## tetragonal Mg$_3$Pd$_2$In [P4/mmm]
MACE-MPA-0 (machine-learned potential) results
C44: 35.28 GPa
Poisson's ratio (Hill): 0.319
speed of sound (longitudinal, polycrystalline): 3.879 km s⁻¹
polycrystalline transverse sound velocity: 2.001 km s⁻¹
θ$_D$ from elastic constants: 252.8 K

## tetragonal Cs$_2$SrZnI$_2$Br$_4$ [I4/mmm]
PBEsol results
calculated energy band gap: 2.45 eV

## CdMg4S2Se3 [Imm2]
PBEsol results
formation energy: -1.16 eV/atom

## Zr4InB2Se [P-6m2], on the lattice of Zr4InC2Se
r2SCAN results
DOS within ~0.2 eV of E$_F$: 0.427 states/eV per atom

## Pt2Cu [I4/mmm]
HSE06 results
calculated energy band gap: 0.00 eV

## NaIn2GaCl4 [P2/m]
PBEsol results
formation energy: -0.99 eV/atom

## phenacite-type Ge$_3$N$_4$, pressure: 5 GPa
LDA results
average electronic part of the relative permittivity: 4.886
long-wavelength index of refraction (isotropic average): 2.211
birefringence Δn (n$_e$ − n$_o$): 0.029
measured: Ge3N4 (Fd-3m) at ambient pressure: refractive index = 2.4 (Brillouin scattering combined with laser ultrasonics)

## tetragonal TiCuSiP [P4/nmm], same cell size and shape as ZrCuSiP
PBEsol results
electron-phonon resistivity at 300 K: 32.1 μΩ·cm

## tetragonal SrAcInO$_4$ [I4mm]
PBEsol results
calculated E$_g$ (direct): 3.404 eV

## Al2Ga2N3P [Cm]
LDA results
formation energy: -0.88 eV/atom

## Zn2Hg2SSe2Te [Pmm2]
HSE06 results
effective mass of electrons: 0.08 m₀

## rhombohedral Y$_2$PdTe [R3m]
r2SCAN results
formation energy: -1.20 eV/atom

## Mg3CdO2S2 [C2], on the lattice of Mg3ZnO2S2
PBEsol results
static ε$_r$: 7.8

## orthorhombic BeZn$_4$Se$_4$Te [Imm2]
evGW0@r2SCAN results
calculated E$_g$ (direct): 2.633 eV

## tetragonal Sb$_4$AlNAs$_4$ [I$\bar{4}$], [110] axis strained uniaxially by -1%
PBEsol results
DOS within ~0.2 eV of E$_F$: 0.205 states/eV per atom
E(ε) − E(0): 0.257 meV atom⁻¹
uniaxial stress σ (positive in tension): -0.327 GPa

## C54 TiSi$_2$ [Fddd], -1.2% equibiaxial strain in (001)
HSE06 results
calculated energy band gap: 0.00 eV
measured: unstrained TiSi2 (Fddd): band gap = 0 eV (a metal, no gap)